At the HSE06 level, AuZr3S (Cmcm) shows a calculated bandgap energy of 0.00 eV. According to r2SCAN, α-Sr2GeN2 has a V/N of 18.6 Å³ per atom. When it is measured, the volume is 18.74 Å³/atom (diffraction). At the r2SCAN level, a (10-14)-oriented Y2SiTe surface (R-3m) (remark: on (10−14), C next to Y, H to Si and Y) shows an activation barrier E_a for CH4(ads) dissociation calculated with the r2SCAN functional of 1.24 eV, a DFT-r2SCAN reaction barrier for CH4 dissociation starting from the free molecule and clean surface of 1.056 eV, a r2SCAN final-state (FS) energy of CH4 split into neighbouring adsorbates of 0.73 eV and a r2SCAN saddle-point energy for CH4 dissociation of 1.06 eV. According to HSE06, GaSiO3 (C2/c) has a calculated bandgap energy of 4.23 eV. At the r2SCAN level, a dilute Cu impurity in V6C5 (P3112) shows a solution energy of Cu relative to its pure element of 2.46 eV, a Cu dissolution enthalpy under solute-saturated conditions of 2.46 eV, a Cu-induced volume change per dopant atom of 0.8 Å^3 and a solution enthalpy difference (at saturation minus from the element) of 0.00 eV. According to r2SCAN, a neutral Se vacancy in K2Y4Cu4Se9 (C2/m) (Se-rich) has a formation energy of 3.56 eV. At the r2SCAN level, a (10-11)-oriented ZnRh3Sr2 surface (R-3m) (slab: large) shows an energy of sulfur adsorption with the regularized-restored SCAN (r²SCAN) functional of -2.845 eV. According to r2SCAN, a (211)-oriented AgCs surface (Pm-3m) (remark: perhaps lowered by a distortion) has a surface energy γ of 0.13 J m⁻². According to HSE06, SrPH (Pnma) has a net spin moment of 0.00 μB/atom. At the r2SCAN+rVV10 level, Y7Te2 (Pnma) shows a K_0 of 51 GPa. According to r2SCAN, a (010)-oriented lithium beryllium silicate surface (Pc) has a surface energy γ of 0.85 J m⁻². At the HSE06 level, MgCd3O4 (P-43m) shows a calculated smallest valence-to-conduction band separation at the same k-point of 1.84 eV.